Crystal  Space group  Functional  Average volume per atom [A^3/atom]  lab value
Bi2MgO4  C2/m  r2SCAN  15.0  -
Mg2Ge2As3P  C2  r2SCAN+rVV10  23.8  -
UMoC2  Pnma  PBEsol  12.2  volume 12.54 Å³/atom (diffraction)
TiTa6W5  Immm  r2SCAN+rVV10  16.8  -